Computed values

caesium tetrafluoroaluminate (P$\bar{6}$2m, hexagonal); r2SCANh; calculated widest gap near the Fermi level 9.080 eV; calculated gap between filled and empty levels 9.080 eV
Ba$_2$Sr$_2$Ge$_2$AsSe$_7$ (P1, triclinic), two dopants in close proximity; HISS; calculated widest gap near the Fermi level 2.229 eV; calculated gap between filled and empty levels 2.229 eV
Zr$_{12}$Si$_4$O$_{31}$F (Cm, monoclinic); r2SCAN+D3(BJ)-ATM; calculated widest gap near the Fermi level 4.266 eV; calculated gap between filled and empty levels 0.109 eV
Zn$_4$S$_3$Te (R3m, rhombohedral), neutral zinc self-interstitial ($\mathrm{Zn_{i}}$), simulation box of 48 atoms; SCAN+rVV10; calculated widest gap near the Fermi level 0.734 eV; calculated gap between filled and empty levels 0.734 eV
Rb3ScBr6 (R-3), Se substituting for Br, 1 in 18; GGA-PBEsol; calculated widest gap near the Fermi level 1.318 eV; calculated gap between filled and empty levels 0.703 eV
FrMnF3 (Pm-3m); HSE06 hybrid DFT; calculated widest gap near the Fermi level 5.888 eV; calculated gap between filled and empty levels 5.888 eV; largest spin moment on one atom 4.496 μB
copper(II) metasilicate (Pmma, orthorhombic); GAM (remark: not the ground state); calculated widest gap near the Fermi level 2.082 eV; calculated gap between filled and empty levels 0.264 eV; vs observed: CuSiO3 (dehydrated dioptase, R-3): band gap 3.52 eV (powder, 300 K, UV-VIS reflectance)
NbSe$_2$Br$_2$ (C2/m, monoclinic); HSE06+D3(BJ); calculated widest gap near the Fermi level 1.822 eV; calculated gap between filled and empty levels 1.822 eV
K$_2$Sn$_2$S$_5$ (C2/c, monoclinic), chlorine at the sulfur position ($\mathrm{Cl_{S}}$) (site 1 of 3), 1 of 20 replaced; HSE06 hybrid DFT; calculated widest gap near the Fermi level 1.399 eV; calculated gap between filled and empty levels 0.341 eV; net spin moment of the cell 1 μB; largest spin moment on one atom 0.113 μB; vs observed: undoped K2Sn2S5 (monoclinic, C2/c): band gap 2.36 eV
CsKCdSn (Amm2), neutral K-on-Cs antisite, 32-atom cell; HISS; calculated widest gap near the Fermi level 0.480 eV; calculated gap between filled and empty levels 0.480 eV
GaAl$_2$Sb$_3$ (P2, monoclinic), indium at the gallium position ($\mathrm{In_{Ga}}$), 1 of 4 replaced; HSEsol; calculated widest gap near the Fermi level 1.180 eV; calculated gap between filled and empty levels 1.180 eV
Rb$_6$K$_6$Pd$_6$SiC$_{11}$ (P31m, trigonal); mBEEF; calculated widest gap near the Fermi level 1.350 eV; calculated gap between filled and empty levels 1.350 eV
MgZn7O8 (C2); r2SCAN+D3(BJ)-ATM; calculated widest gap near the Fermi level 1.453 eV; calculated gap between filled and empty levels 1.453 eV
In$_3$P$_2$As (P6$_3$mc, hexagonal), neutral arsenic-on-indium antisite ($\mathrm{As_{In}}$) (next to 3 As and 1 P), simulation box of 36 atoms; SCAN0; calculated widest gap near the Fermi level 1.272 eV; calculated gap between filled and empty levels 1.272 eV; net spin moment of the cell 0.000 μB; largest spin moment on one atom 0.000 μB
LiPbBr$_3$ (P2$_1$/m, monoclinic), copper at the lead position ($\mathrm{Cu_{Pb}}$), 1 of 6 replaced; DD-r2SCANH (remark: doubtful); calculated widest gap near the Fermi level 3.329 eV
RbScTl$_2$I$_6$ (R3, rhombohedral); r2SCAN meta-GGA; calculated widest gap near the Fermi level 2.580 eV; calculated gap between filled and empty levels 2.580 eV